According to BLYP, MnRh2 in C2/m (remark: not the ground state) has an electronic density of states near the Fermi level (within about 0.2 eV) of 1.332 states/eV per atom, a spin polarization around the Fermi energy of 40.27 % and a largest on-site spin moment of 3.092 μB. According to hybrid DFT (HSE06), Y2Ge2O7 in C2/m (+2% biaxial strain in the (001) plane) has a volume of 14.3 Å³/atom. In experiments on unstrained Y2Ge2O7 (P43212), the volume is 13.01 Å³/atom (295 K, diffraction). At the MACE-MPA-0 (machine-learned potential) level, SrPdNiZn in R3m shows a volume of 21.7 Å³/atom. According to hybrid DFT (HSE06), Ge5SSe2Te2 in R3m (ε_biax = +1% in the (0001) plane) has a computed band gap of 0.56 eV. According to MACE-MPA-0+D3(BJ) (machine-learned potential), Ba3Mg2CdO6 in C2 has a polycrystalline shear wave velocity of 2.445 km/s and an elastic-constant Debye temperature TD of 311.2 K. At the HSEsol level, KIn4 in I4/mmm (remark: without LO-TO splitting) shows a maximum zone-center phonon frequency (no LO-TO splitting) of 173 cm^-1. According to DD-RSH-CAM, CdCN2 in C2/m has a computed band gap of 4.45 eV. According to rVV10, Ca2LaC2 in R-3m has an electronic density of states near the Fermi level (within about 0.2 eV) of 1.586 states/eV per atom. At the Tersoff (force field) level, zinc blende BeO (ε_biax = +3% in the (001) plane) shows a volume of 7.7 Å³/atom. In the lab, unstrained BeO (P63mc) shows a volume of 6.90 Å³/atom (diffraction). According to DFT (r2SCAN), Ga2AlP3 in I-4m2 (ε_biax = +0.75% in the (001) plane) has a minimum optical phonon frequency ω_min at the Γ point (imaginary modes negative) of 100.6 cm^-1, an average κL at 300 K of 46.75 W m⁻¹ K⁻¹, a basal-plane (⊥ c) lattice thermal conductivity at T = 300 K of 50.98 W m⁻¹ K⁻¹ and a Tr(κL)/3 at 300 K with zero isotopic mass variance of 48.31 W m⁻¹ K⁻¹. According to DFT (PBEsol), BaSr3Sn2Te6 in Cm has a bulk elastic modulus of 37 GPa. At the DFT (PBEsol) level, ZnLaCoAl2 in P4/mmm shows an electronic density of states near the Fermi level (within about 0.2 eV) of 0.323 states/eV per atom, a GH of 57.57 GPa, an isotropic Young's modulus in the Voigt–Reuss–Hill (VRH) scheme of 143.0 GPa, an elastic stiffness c11 of 230.8 GPa, an elastic stiffness c12 of 24.65 GPa and an elastic stiffness c13 of 22.72 GPa. At the hybrid DFT (HSE06) level, NbIrCuPt in Pmmm (remark: without LO-TO splitting) shows a maximum zone-center phonon frequency (no LO-TO splitting) of 207 cm^-1. At the DFT (r2SCAN) level, Ge3Te in P4/mmm shows a mass density of 6.292 g/cm^3, a mean nearest-neighbour distance of 2.826 Å, a unit-cell parameter a of 3.997 Å, a cell length c of 5.708 Å and an average Ge-site bond length (6 nearest neighbors) of 2.835 Å. According to rev-vdW-DF2, Hf2ZrTi3N6 in C2/m (+0.8% uniaxial strain along [100]) has an electronic density of states near the Fermi level (within about 0.4 eV) of 0.401 states/eV per atom. According to HISS, ZnGa3 in P-6m2 (cell parameters taken from ZnAl3) has an electronic density of states near the Fermi level (within about 0.2 eV) of 0.315 states/eV per atom and a Fermi velocity averaged over the Fermi surface of 11.57 10⁵ m/s. According to AM05, IrPtNiAl3 in P4mm has an electronic density of states near the Fermi level (within about 0.2 eV) of 0.312 states/eV per atom. According to r2SCAN+D3(BJ)-ATM, RbMg4SbBi2 in P4/mmm has a formation enthalpy of -0.52 eV atom⁻¹. According to r2SCAN+D3(BJ), AlGa2PO7 in Cm has an average high-frequency dielectric constant of 3.056 and a static refractive index n(0) averaged over directions of 1.748. At the hybrid DFT (HSE06) level, La3Ni2 in Fmmm shows a volume of 26.2 Å³/atom. According to PET-OMAD-S (machine-learned potential), Al2PBi in I-42d has a volume of 25.3 Å³/atom. According to TASK, Mg2BeCd3Te6 in P3m1 has an orientationally averaged effective hole mass (harmonic average) of 0.412 mₑ. According to DFT (PBEsol), GaScGe2O7 in C2 has a minimum optical phonon frequency ω_min at the Γ point (imaginary modes negative) of -25.95 cm^-1, an average high-frequency dielectric constant of 3.957 and a static refractive index n(0) averaged over directions of 1.989. At the hybrid DFT (HSE06) level, Mg4ZnSe5 in R3m (+3% uniaxial strain along [1-100]) shows a unit-cell parameter a of 4.253 Å, a cell length c of 50.86 Å, a mass density of 3.562 g/cm^3, a mean nearest-neighbour distance of 2.548 Å, a shortest Mg–neighbor distance in the first coordination shell of 2.567 Å and a largest Mg–ligand distance in the first coordination shell of 2.587 Å. According to PET-OMat-S (machine-learned potential), Pt2AgGa in Fmmm has a volume of 15.8 Å³/atom. According to PET-OMAD-S (machine-learned potential), NbMo2C2 in R-3m has a volume of 11.8 Å³/atom. At the hybrid DFT (HSE06) level, ScAg2Zn in Fm-3m shows an elastic stiffness c44 of 43.82 GPa and a polycrystalline Poisson's ratio ν (Hill average) of 0.376. According to PET-OMat-S (machine-learned potential), ordered AlP0.5As0.5 in R-3m (remark: without LO-TO splitting) has a maximum zone-center phonon frequency (no LO-TO splitting) of 406 cm^-1. According to DFT (PBEsol), Zr5Nb3Pd2 in Amm2 has a volume of 19.0 Å³/atom. At the SCAN level, B3As2Sb in P-4m2 shows a computed Eg^dir of 0.867 eV. According to HSE06+D3, CaMgAsCl in R-3m (remark: without LO-TO splitting) has a maximum zone-center phonon frequency (no LO-TO splitting) of 304 cm^-1. At the BEEF-vdW level, AgTaCl6 in R-3 (+1.5% biaxial strain in the (0001) plane) shows a volume of 27.8 Å³/atom.